Calculated properties

Crystal & Symmetry & Functional & Cell volume per atom [Å³/atom] & expt. \\
\hline
monoclinic Sc2IrAgAl4 intermetallic & Pm & PBEsol & 17.3 & - \\
monoclinic MnAgIn2SeS3 & Cm & MACE-MPA-0 (machine-learned potential) & 25.8 & - \\
tetragonal ScAg8 intermetallic & I4/mmm & r2SCAN & 17.7 & - \\
LaRhNiSnAs & P4/nmm & PET-OMat-S (machine-learned potential) & 19.6 & - \\
Nb4Mo3Ru2 & P-3m1 & PBEsol & 15.8 & - \\
trigonal iridium indium oxide (Ir2InO6) & P-31m & r2SCAN & 11.7 & - \\
2H-SiGe & - & HSE06 & 21.3 & - \\
orthorhombic HfTiSi2O8 & Immm & r2SCAN & 9.6 & - \\
trigonal cesium lead chloride (Cs2PbCl6) & P-3m1 & PBEsol & 31.2 & Cs2PbCl6 (Fm-3m): volume = 31.57 Å³/atom (diffraction) \\
monoclinic cesium sodium zinc sulfide (CsNaZnS2) & C2/c & HSE06 & 26.7 & - \\
Hg3Zn3Se2S2Te2 & Cm & HSE06 & 27.0 & - \\
tetragonal NaCuAgPS4 & I-4 & HSE06 & 20.8 & - \\
monoclinic Ta2NbCoWMo4 & Cm & PBEsol & 15.6 & - \\
orthorhombic yttrium aluminum nitride (Y3AlN) & Cmcm & r2SCAN & 22.1 & - \\
monoclinic Cd2Zn3Se2Te3 & Cm & PBEsol & 28.0 & - \\
orthorhombic tungsten iridium oxide (WIrO4) & Cmmm & LDA & 10.7 & - \\
tetragonal CaSc4Zn5 intermetallic & P4/mmm & PBEsol & 18.9 & - \\
trigonal strontium lead telluride (SrPb2Te3) & P-3m1 & r2SCAN & 36.0 & - \\
monoclinic CoCu3Ni intermetallic & Cm & PBEsol & 10.9 & - \\
monoclinic Ba2Sr2Au4AsP3 & C2 & PET-MAD-S 1.6 (machine-learned potential) & 25.0 & - \\
monoclinic BiSb3S2Se4 & Pm & rVV10 & 27.8 & - \\
In2Te5(II) & - & PET-MAD-S 1.6+D3(BJ) (machine-learned potential) & 34.4 & volume = 35.19 Å³/atom (diffraction) \\
Cu2HgSiS2TeSe & P1 & PET-OMat-S (machine-learned potential) & 22.6 & - \\
Zn3S2Te & P3m1 & PET-OMAD-S+D3(BJ) (machine-learned potential) & 21.3 & - \\
rhombohedral Ru3PtGa4 intermetallic & R-3m & SevenNet-l3i5 (machine-learned potential) & 14.2 & - \\
monoclinic Ag3CdHg2P3S12 & C2 & HSE06 & 24.8 & - \\
K2Na2Zn3CdBi2Sb2 & Cm & r2SCAN & 29.4 & - \\
tetragonal Ru4Ir5 intermetallic & I4/mmm & r2SCAN+SOC & 13.9 & - \\
orthorhombic Fr2NiH2F2 & Fmmm & HSE06 & 25.2 & - \\
monoclinic HgMg2S2Se & Cm & PBEsol & 24.6 & - \\
triclinic Hf12Te3S & P1 & PBEsol & 20.7 & - \\
rhombohedral zinc telluride (ZnTe) & R-3m & rVV10 & 28.8 & ZnTe (F-43m): volume = 28.08 Å³/atom (diffraction) \\